Calculated properties

HISS run on VSb4 (space group C2/c) (remark: doubtful: it relaxed to a cell whose proportions differ from the given one's by over 8%) finished: computed band gap = 0.45 eV
HSE06 run on YAuO2 (space group R-3m, No. 166) finished: computed band gap = 3.67 eV
HSE12+SOC run on BaPbSe2 (space group P63/mmc) finished: computed band gap = 1.81 eV
EV93 run on Na4H2O2BrCl (space group Pm, No. 6) finished: computed band gap = 4.46 eV
rev-vdW-DF2 run on TiIn3 (space group I4/mmm) finished: computed band gap = 0.00 eV
HSE06 run on ZnAlAsSe (space group R3m, No. 160) finished: computed band gap = 2.35 eV
r2SCAN50+SOC run on Ba2SrGa2AsP3 (space group Cm, No. 8) finished: computed band gap = 2.65 eV
r²SCAN run on IrGe (space group Pnma), on the lattice of IrSi finished: computed band gap = 0.00 eV [lab value: unstrained IrGe (Pnma): band gap = 0 eV (a metal, no gap)]
r²SCAN run on PbSiC (space group P-3m1, No. 164) finished: computed band gap = 0.00 eV
PBEsol run on ZrRh (space group Pnma, No. 62), in the ZrAl lattice finished: computed band gap = 0.00 eV [lab value: unstrained ZrRh (phase not stated): band gap = 0 eV (a metal, no gap)]
HSE06 run on In10PN (space group P2/m, No. 10) finished: computed band gap = 0.00 eV
HSE06 run on CaMgC4 (space group Cmmm, No. 65) finished: computed band gap = 3.27 eV
TPSSh run on LaCuO2 (space group P6_3/mmc, No. 194) finished: computed band gap = 3.45 eV
HISS run on NiCu5 (space group P2/m, No. 10) finished: computed band gap = 0.00 eV
r²SCAN run on Zr5Ru3 (space group P4/mmm, No. 123), in the Ti5Ru3 lattice finished: computed band gap = 0.00 eV
r2SCAN+D4 run on Bi4Sb2Se3 (space group P-3m1, No. 164), in the Bi4As2Se3 lattice finished: computed band gap = 0.59 eV
HSE12s run on ZrIr2Zn (space group P4/mmm, No. 123), biaxially strained by +1.5% in the (110) plane finished: computed band gap = 0.00 eV
HSE06+D3(BJ) run on C2Cl4S2 (space group P2_1/c, No. 14), at 1.5 GPa finished: computed band gap = 4.20 eV
LDA run on TaAuPtNi (space group I-4m2, No. 119) finished: computed band gap = 0.00 eV
r²SCAN run on CaMgAl4 (space group F-43m, No. 216) finished: computed band gap = 0.00 eV
r2SCANh run on Al2PAs (space group P-4m2), +2.4% uniaxial strain along [001], other dimensions held finished: computed band gap = 2.01 eV
HSE12s run on ScGe2InSe5 (space group P3m1), on the lattice of ScGe2BiSe5 finished: computed band gap = 0.00 eV
r²SCAN run on RbAgSeTe2 (space group C2/c) finished: computed band gap = 0.00 eV
revM11 run on In2AlN3 (space group P3m1), -1.5% uniaxial strain along [0001], other dimensions held finished: computed band gap = 6.91 eV
PBEsol run on TaNbAsP (space group Imm2) finished: computed band gap = 0.00 eV
r²SCAN run on Ca2Ta2O7 (space group P-1, No. 2) finished: computed band gap = 4.81 eV
PBEsol run on B3 ZnO, under uniaxial strain of -2.4% in the [001] direction finished: computed band gap = 0.53 eV [lab value: unstrained ZnO (zinc blende, F-43m): band gap = 3.27 eV]
HSE06 run on Ga3Al2As5 (space group R3m, No. 160) finished: computed band gap = 1.71 eV [lab value: Al0.40Ga0.60As (alloy, F-43m): band gap = 1.92 eV (film, 296 K, band-edge photoluminescence peak energy, composition by AES)]
LDA run on Rh3Cd (space group P6_3/mmc, No. 194) finished: computed band gap = 0.00 eV
HISS run on InAs (space group I4/m) finished: computed band gap = 0.00 eV [lab value: InAs (phase not stated): band gap = 0.36 eV (300 K, thermal band gap)]
PBEsol run on NaBe4P3 (space group R-3m, No. 166) finished: computed band gap = 0.53 eV
HSE06 run on Bi3O4I (space group P4/mmm, No. 123) finished: computed band gap = 2.14 eV